Calculated properties

Crystal & Symmetry & Case & Method & Remark & Theoretical bandgap energy [eV] & measured \\
\hline
VBrCl & #8 & - & hybrid DFT (HSE06) & doubtful: the k-points may have missed a band edge, or a crossing of bands & 4.0 & - \\
MoWTe4 & #164 & - & DFT-LDA & - & 0.7 & - \\
cubic potassium hexabromostannate & #225 & (110) biaxial strain, ε = -1.5% & GLLB-SC & - & 2.6 & - \\
oldhamite (calcium sulphide) & - & - & GW (G0W0@PBE) & - & 4.1 & band gap = 4.41 eV \\
Pt (platinum) & - & 1.5 GPa & revTPSS & - & 0.0 & Pt (Fm-3m) at ambient pressure: band gap = 0 eV (a metal, no gap) \\
Ti3S2Se4 & #164 & - & hybrid DFT (HSE06) & - & 0.0 & - \\
wurtzite zinc(II) selenide & - & +2% (0001) biaxial strain, out-of-plane dimension fixed & HSE06@PBE & - & 2.0 & unstrained ZnSe (wurtzite, P63mc): band gap = 2.8 eV (300 K, direct) \\
Zr2HfPb3O9 & #156 & - & HSE06@PBE & - & 4.1 & - \\